Crystal, Space group, Case, Theory, Remark, Result, experiment
MnP-type zirconium monotelluride, -, pressure: 3 GPa, MS-PBEl, -, DOS within ~0.2 eV of EF 0.388 states/eV per atom, -
intermetallic NaIn3, Pm-3m, -, r2SCAN, doubtful, DOS within ~0.2 eV of EF 0.509 states/eV per atom; Fermi-surface average of vF 9.506 10⁵ m/s, -
intermetallic Nb6Re, R-3, -, LDA, -, DOS within ~0.2 eV of EF 0.961 states/eV per atom, -
In3P2Sb, I4/mmm, pressure: 1 GPa, LDA, -, DOS within ~0.2 eV of EF 0.526 states/eV per atom, -
CoPt, R-3m, at 10 GPa, r2SCAN-L, -, DOS within ~0.2 eV of EF 0.953 states/eV per atom; Fermi-surface average of vF 4.095 10⁵ m/s; spin polarization around the Fermi energy -64.27 %; maximum spin magnetic moment on a single atom 1.895 μ_B, "CoPt (P4/mmm) at ambient pressure: ordered moment 1.7 μB (powder, for Co, neutron diffraction)"
NpCuSbO, P4/nmm, +5.4% [110]/[001] shear strain, MVS, -, DOS within ~0.2 eV of EF 0.238 states/eV per atom; spin polarization around the Fermi energy 39.78 %; maximum spin magnetic moment on a single atom 3.372 μ_B, -
CeCo3B2 (cerium cobalt boride), P6/mmm, "(0001) biaxial strain, ε = +1%", r2SCAN, -, DOS within ~0.2 eV of EF 0.524 states/eV per atom; total energy per atom referenced to zero strain 1.955 meV/atom; half-trace of the in-plane stress tensor (compression negative) 2.872 GPa, -
L12 trinickel aluminide, -, -, BEEF-vdW, -, DOS within ~0.2 eV of EF 0.866 states/eV per atom; Fermi-surface average of vF 2.448 10⁵ m/s; spin polarization around the Fermi energy -50.68 %; Voigt–Reuss–Hill shear modulus 82.27 GPa; Hill Young's modulus EH 212.9 GPa; C11 230.5 GPa, "shear modulus 77.8 GPa (L1_2), Young's modulus 203.1 GPa (polycrystal, 298 K), C11 230 GPa (L1_2, extrapolated to 0 K)"
Ir3Al3Si (iridium aluminum silicide), R-3m, -, optB86b-vdW, -, DOS within ~0.2 eV of EF 0.447 states/eV per atom, -
NbTiS2Se2, R3m, at 3 GPa, mBEEF, -, DOS within ~0.2 eV of EF 0.537 states/eV per atom, -
Ti6CrSb2 (titanium chromium antimonide), Amm2, pressure: 9 GPa, r2SCAN, "doubtful: the average over energy may be far from the value at the Fermi level itself, and can even change the other way", DOS within ~0.2 eV of EF 0.980 states/eV per atom, -
FePtSi (iron platinum silicide), P63/mmc, -, mBEEF, -, DOS within ~0.2 eV of EF 0.644 states/eV per atom; spin polarization around the Fermi energy -61.17 %; maximum spin magnetic moment on a single atom 2.828 μ_B, -
Ti2WRu3Si3 (titanium tungsten ruthenium silicide), Amm2, lattice fixed to that of Zr2WRu3Si3, PBEsol, -, DOS within ~0.2 eV of EF 0.710 states/eV per atom, -
intermetallic Mn2Al, I4/mmm, "(110) biaxial strain, ε = -1%", r2SCAN, -, DOS within ~0.2 eV of EF 0.910 states/eV per atom; Fermi-surface average of vF 2.307 10⁵ m/s; total energy per atom referenced to zero strain 3.313 meV/atom; half-trace of the in-plane stress tensor (compression negative) -4.878 GPa, -
intermetallic NbCo4Al3, I4/mmm, -, r2SCAN+SOC, -, DOS within ~0.2 eV of EF 0.281 states/eV per atom; maximum spin magnetic moment on a single atom 0.743 μ_B; max. abs. orbital moment on a single atom 0.015 μ_B, -
NbMo2Se4Te2, P3m1, -, LDA, -, DOS within ~0.2 eV of EF 0.523 states/eV per atom; maximum spin magnetic moment on a single atom 0.001 μ_B, -
2H-niobium(IV) selenide, -, "ε_[11-20] = -1%, uniaxial", r2SCAN+D3(BJ), -, DOS within ~0.2 eV of EF 0.914 states/eV per atom; total energy per atom referenced to zero strain 0.928 meV/atom; stress along the uniaxial loading direction (positive for tension) -1.353 GPa, -
HfTa2C, Cmmm, -, PBEsol, -, DOS within ~0.2 eV of EF 0.473 states/eV per atom; Fermi-surface average of vF 4.216 10⁵ m/s, -
Ni2Ge (dinickel germanide), P4/nmm, "(001) biaxial strain, ε = -2%", r2SCAN, "doubtful: the average over energy may be far from the value at the Fermi level itself, and can even change the other way", DOS within ~0.2 eV of EF 0.262 states/eV per atom, -
Ca4Ni4Pb, C2/m, -, v2-sregTM, -, DOS within ~0.2 eV of EF 0.637 states/eV per atom, -
Mg2AlO4 (magnesium aluminum oxide), I4/mmm, -, PBEsol, -, DOS within ~0.2 eV of EF 0.585 states/eV per atom, -
Ta2Au2C (tantalum gold carbide), R-3m, -, r2SCAN+SOC, -, DOS within ~0.2 eV of EF 0.399 states/eV per atom, -
YbPt, Pm-3m, "+2.4% biaxial strain in the (111) plane, other dimensions held", MGGAC, -, DOS within ~0.2 eV of EF 0.305 states/eV per atom; Fermi-surface average of vF 3.766 10⁵ m/s, -
Au2CuGe4 (gold copper germanide), R-3m, -, WC, -, DOS within ~0.2 eV of EF 0.402 states/eV per atom, -
HfTi4C4P, I4/mmm, -, LDA, -, DOS within ~0.2 eV of EF 0.254 states/eV per atom, -
Sc5IrIn4, P4/mmm, -, vdW-DF-C09, -, DOS within ~0.2 eV of EF 0.823 states/eV per atom, -
FeCoPBr, Pmm2, -, r2SCAN, -, DOS within ~0.2 eV of EF 0.641 states/eV per atom; Fermi-surface average of vF 2.398 10⁵ m/s, -
Hf2TiSe3Te3, P3m1, -, r2SCAN, -, DOS within ~0.2 eV of EF 0.222 states/eV per atom, -
intermetallic V2Pt3, Cmcm, lattice fixed to that of V2Ni3, AM05, -, DOS within ~0.2 eV of EF 0.702 states/eV per atom, -
Ba2IrPtO6 (barium iridium platinum oxide), Fm-3m, -, PBEsol, "doubtful: the cells may be in different spin or electronic states, so their differences needn't come from the stated change", DOS within ~0.2 eV of EF 1.112 states/eV per atom, -
Ni2SSe, P-4m2, on the lattice of Pt2SSe, LAK, "doubtful: the cells may be in different spin or electronic states, so their differences needn't come from the stated change", DOS within ~0.2 eV of EF 0.566 states/eV per atom; Fermi-surface average of vF 3.246 10⁵ m/s, -
NiTaF6 (nickel tantalum fluoride), Fm-3m, -, PBEsol, -, DOS within ~0.2 eV of EF 1.139 states/eV per atom; spin polarization around the Fermi energy -69.44 %; maximum spin magnetic moment on a single atom 1.065 μ_B, -